Calculated properties

GGA-PBE gives PbHg2SSe2 [P-3m1, no. 164] a single-crystal elastic constant C33 of 80.43 GPa and a single-crystal elastic constant C44 of 15.16 GPa.
vdW-DF-cx predicts that Ga2AlAs3 [I-4m2, no. 119] has a single-crystal elastic constant C33 of 103.3 GPa, a single-crystal elastic constant C44 of 50.84 GPa, a ν_VRH of 0.251, a calculated Vickers hardness (empirical relation) of 6.026 GPa, a longitudinal sound speed in the polycrystalline material of 5.118 km/s and a S-wave velocity of the polycrystalline material of 2.951 km/s.
GGA-PBE predicts that WTa3 [P4/mmm, no. 123] has a single-crystal elastic constant C33 of 310.8 GPa, a single-crystal elastic constant C44 of 77.26 GPa, a ν_VRH of 0.347, a longitudinal sound speed in the polycrystalline material of 4.301 km/s, a S-wave velocity of the polycrystalline material of 2.082 km/s and an elastic Debye temperature θ_D of 268.2 K.
GFN1-xTB (tight binding) predicts that 4H-SiC (started as P63mc) has a single-crystal elastic constant C33 of 454.7 GPa, a single-crystal elastic constant C44 of 114.0 GPa, a ν_VRH of 0.229, a calculated Vickers hardness (empirical relation) of 20.39 GPa, a longitudinal sound speed in the polycrystalline material of 11.41 km/s and a S-wave velocity of the polycrystalline material of 6.768 km/s. Experiment gives it a C33 of 547 GPa (4H, single crystal, Brillouin scattering), a C44 of 163 GPa (4H, 300 K), a Poisson's ratio of 0.21 (4H, 298 K), a Knoop hardness of 23.9 GPa (4-layer polytype, ceramic, 300 g load, mixed 4H/6H, powder with 0.98 wt% O, 3.12 g/cm3) and a longitudinal speed of sound of 13.5 km/s (4H). Experiment gives SiC (phase not stated) a transverse speed of sound of 7700 m/s (ceramic, hot-pressed).
GGA-PBEsol gives ScYAlN3 [P3m1, no. 156] a single-crystal elastic constant C33 of 428.9 GPa and a single-crystal elastic constant C44 of 124.9 GPa.
GGA-PBEsol gives GaAl2As3 [I-4m2, no. 119] (on the lattice of GaAl2P3) a single-crystal elastic constant C33 of 148.0 GPa and a single-crystal elastic constant C44 of 53.92 GPa.
r²SCAN+D3(BJ) predicts that wurtzite AlSb [P63mc] has a single-crystal elastic constant C33 of 122.6 GPa, a single-crystal elastic constant C44 of 25.44 GPa, a ν_VRH of 0.267, a calculated Vickers hardness (empirical relation) of 4.805 GPa, a longitudinal sound speed in the polycrystalline material of 4.862 km/s and a S-wave velocity of the polycrystalline material of 2.740 km/s. As measured, AlSb (F-43m) has a longitudinal speed of sound of 4.85 km/s (298 K) and a transverse speed of sound of 2.84 km/s. As measured, AlSb (zincblende, F-43m) has a Poisson's ratio of 0.33 and a Knoop hardness of 413 kgf/mm² (300 K).
r²SCAN gives Ga2PAs [P-4m2, no. 115] a single-crystal elastic constant C33 of 129.0 GPa, a single-crystal elastic constant C44 of 66.05 GPa, a ν_VRH of 0.230, a calculated Vickers hardness (empirical relation) of 7.938 GPa, a longitudinal sound speed in the polycrystalline material of 5.623 km/s and a S-wave velocity of the polycrystalline material of 3.328 km/s.
GGA-PBEsol gives Al2PBi [R3m, no. 160] (on the lattice of Al2PSb) a single-crystal elastic constant C33 of 130.7 GPa and a single-crystal elastic constant C44 of 24.76 GPa.
GGA-PBE predicts that Sc3InN4 [I4/mmm] has a single-crystal elastic constant C33 of 323.1 GPa, a single-crystal elastic constant C44 of 147.0 GPa, a ν_VRH of 0.221, a longitudinal sound speed in the polycrystalline material of 8.207 km/s, a S-wave velocity of the polycrystalline material of 4.914 km/s and an elastic Debye temperature θ_D of 709.3 K.
GFN1-xTB (tight binding) gives ReWMo2S8 [P-6m2] (remark: doubtful: it relaxed to a cell whose proportions differ from the given one's by over 8%) a single-crystal elastic constant C33 of 82.00 GPa and a single-crystal elastic constant C44 of 5.98 GPa.
WC predicts that Cu2InScO4 [P-3m1, no. 164] has a single-crystal elastic constant C33 of 357.2 GPa, a single-crystal elastic constant C44 of 11.94 GPa, a ν_VRH of 0.384, a longitudinal sound speed in the polycrystalline material of 5.799 km/s, a S-wave velocity of the polycrystalline material of 2.517 km/s and an elastic Debye temperature θ_D of 358.0 K.
GGA-PBE predicts that GaN has a single-crystal elastic constant C33 of 357.0 GPa, a single-crystal elastic constant C44 of 89.13 GPa, a ν_VRH of 0.253, a calculated Vickers hardness (empirical relation) of 15.71 GPa, a longitudinal sound speed in the polycrystalline material of 7.290 km/s and a S-wave velocity of the polycrystalline material of 4.194 km/s. Measurements on GaN (P63mc) find a C33 of 398 GPa (wurtzite), a C44 of 105 GPa (wurtzite), a Poisson's ratio of 0.18 (single crystal, 298 K), a Vickers hardness of 15.1 GPa, a longitudinal speed of sound of 7.8 km/s (from the single-crystal elastic constants) and a transverse speed of sound of 4.44 km/s (from the single-crystal elastic constants).
PBE+D3 predicts that defect chalcopyrite CdGa2S4 has a single-crystal elastic constant C33 of 55.65 GPa, a single-crystal elastic constant C44 of 33.54 GPa, a ν_VRH of 0.279, a longitudinal sound speed in the polycrystalline material of 4.249 km/s, a S-wave velocity of the polycrystalline material of 2.352 km/s and an elastic Debye temperature θ_D of 275.4 K. Experimentally, CdGa2S4 (phase not stated) has a Debye temperature of 394 K (100 K, calorimetric, effective value from heat capacity at the stated temperature).
LDA predicts that Cd2SeTe [R3m, no. 160] has a single-crystal elastic constant C33 of 81.69 GPa, a single-crystal elastic constant C44 of 12.38 GPa, a ν_VRH of 0.375, a longitudinal sound speed in the polycrystalline material of 3.489 km/s, a S-wave velocity of the polycrystalline material of 1.561 km/s and an elastic Debye temperature θ_D of 168.2 K.
r²SCAN predicts that Sr2InSbO6 [P4/mmm] has a single-crystal elastic constant C33 of 263.8 GPa, a single-crystal elastic constant C44 of 52.35 GPa, a ν_VRH of 0.278, a longitudinal sound speed in the polycrystalline material of 6.385 km/s, a S-wave velocity of the polycrystalline material of 3.539 km/s and an elastic Debye temperature θ_D of 490.1 K.
LDA predicts that Sn2Ge5C [R3m, no. 160] has a single-crystal elastic constant C33 of 174.8 GPa, a single-crystal elastic constant C44 of 45.12 GPa, a ν_VRH of 0.230, a calculated Vickers hardness (empirical relation) of 7.527 GPa, a longitudinal sound speed in the polycrystalline material of 4.890 km/s and a S-wave velocity of the polycrystalline material of 2.895 km/s.
GGA-PBEsol gives YScO3 [R-3, no. 148] a single-crystal elastic constant C33 of 215.9 GPa, a single-crystal elastic constant C44 of 72.28 GPa, a ν_VRH of 0.312, a longitudinal sound speed in the polycrystalline material of 7.387 km/s, a S-wave velocity of the polycrystalline material of 3.859 km/s and an elastic Debye temperature θ_D of 549.2 K.
LDA predicts that tetragonal ZrO2 has a single-crystal elastic constant C33 of 350.9 GPa, a single-crystal elastic constant C44 of 41.18 GPa and a ν_VRH of 0.318. Experimentally, it has a Poisson's ratio of 0.31 (tetragonal, TZP ceramic).
GGA-PBE predicts that Mg2CdPI2Cl [P4/mmm, no. 123] has a single-crystal elastic constant C33 of 74.61 GPa and a single-crystal elastic constant C44 of 19.00 GPa.
r²SCAN predicts that Y3InN4 [R-3m, no. 166] has a single-crystal elastic constant C33 of 328.5 GPa, a single-crystal elastic constant C44 of 91.66 GPa, a ν_VRH of 0.248, a longitudinal sound speed in the polycrystalline material of 6.952 km/s, a S-wave velocity of the polycrystalline material of 4.024 km/s and an elastic Debye temperature θ_D of 550.0 K.
PBE+D3 gives Se [P3121] a single-crystal elastic constant C33 of 87.20 GPa, a single-crystal elastic constant C44 of 26.57 GPa and a ν_VRH of 0.204. As measured, it has a C33 of 74.1 GPa, a C44 of 14.9 GPa (hexagonal, single crystal, 300 K) and a Poisson's ratio of 0.27 (trigonal, isotropic value calculated from elastic data).
GGA-PBE gives BAlAs2 [P3m1, no. 156] a single-crystal elastic constant C33 of 230.3 GPa, a single-crystal elastic constant C44 of 46.50 GPa, a ν_VRH of 0.220, a calculated Vickers hardness (empirical relation) of 8.737 GPa, a longitudinal sound speed in the polycrystalline material of 6.209 km/s and a S-wave velocity of the polycrystalline material of 3.722 km/s.
r²SCAN predicts that SiSn [P3m1, no. 156] has a single-crystal elastic constant C33 of 133.5 GPa, a single-crystal elastic constant C44 of 36.93 GPa, a ν_VRH of 0.228, a calculated Vickers hardness (empirical relation) of 6.344 GPa, a longitudinal sound speed in the polycrystalline material of 5.152 km/s and a S-wave velocity of the polycrystalline material of 3.059 km/s.
r²SCAN predicts that HfB2 [P6/mmm] (on the lattice of TiB2) has a single-crystal elastic constant C33 of 760.7 GPa, a single-crystal elastic constant C44 of 429.2 GPa, a ν_VRH of 0.179, a longitudinal sound speed in the polycrystalline material of 8.467 km/s, a S-wave velocity of the polycrystalline material of 5.296 km/s and an elastic Debye temperature θ_D of 849.9 K. Experimentally, unstrained HfB2 (P6/mmm) has a Poisson's ratio of 0.12 (298 K) and a Debye temperature of 499 K (calorimetric, low-temperature heat capacity).
r²SCAN+D3(BJ) gives HfPtS4 [P3m1, no. 156] (on the lattice of HfSnS4) a single-crystal elastic constant C33 of 10.15 GPa, a single-crystal elastic constant C44 of 4.98 GPa and a ν_VRH of 0.180.
GFN1-xTB (tight binding) predicts that HfSi4C5 [I-4] has a single-crystal elastic constant C33 of 261.0 GPa, a single-crystal elastic constant C44 of 115.8 GPa, a ν_VRH of 0.288, a longitudinal sound speed in the polycrystalline material of 7.842 km/s, a S-wave velocity of the polycrystalline material of 4.276 km/s and an elastic Debye temperature θ_D of 618.0 K.
GGA-PBE gives InGaN2 [P3m1, no. 156] a single-crystal elastic constant C33 of 284.8 GPa, a single-crystal elastic constant C44 of 59.14 GPa, a ν_VRH of 0.285, a calculated Vickers hardness (empirical relation) of 10.49 GPa, a longitudinal sound speed in the polycrystalline material of 6.038 km/s and a S-wave velocity of the polycrystalline material of 3.308 km/s.
GGA-PBE gives CrSi2 [P6422] a single-crystal elastic constant C33 of 410.6 GPa, a single-crystal elastic constant C44 of 152.1 GPa, a ν_VRH of 0.184, a longitudinal sound speed in the polycrystalline material of 8.970 km/s, a S-wave velocity of the polycrystalline material of 5.580 km/s and an elastic Debye temperature θ_D of 802.5 K. Experiment gives CrSi2 (P6422) a C33 of 385.2 GPa (single crystal), a C44 of 149.1 GPa (single crystal), a Poisson's ratio of 0.18 and a Debye temperature of 793 K (single crystal, from elastic constants, from the single-crystal elastic constants of Nakamura).
GGA-PBEsol predicts that Zn6S5Se [P-4m2, no. 115] has a single-crystal elastic constant C33 of 103.3 GPa, a single-crystal elastic constant C44 of 46.39 GPa, a ν_VRH of 0.308, a longitudinal sound speed in the polycrystalline material of 5.228 km/s, a S-wave velocity of the polycrystalline material of 2.752 km/s and an elastic Debye temperature θ_D of 339.2 K.
GGA-PBE predicts that alpha-Zr [P63/mmc] has a single-crystal elastic constant C33 of 165.9 GPa, a single-crystal elastic constant C44 of 25.59 GPa, a directionally averaged bare plasma frequency of 3.967 eV, a basal-plane Drude plasma energy ħω_p of 3.803 eV, a free-carrier plasma energy in the c direction of 4.277 eV and a direction-averaged resistivity scaling figure of merit (ρ_0λ) of 13.56 10⁻¹⁶ Ω m². Experimentally, Zr (P63/mmc) has a C33 of 171.6 GPa (α, single crystal, 73 K) and a C44 of 32 GPa (hexagonal, single crystal, 293 K).
GGA-PBE gives Zr2SnGeO8 [I-42m, no. 121] a single-crystal elastic constant C33 of 262.8 GPa and a single-crystal elastic constant C44 of 33.18 GPa.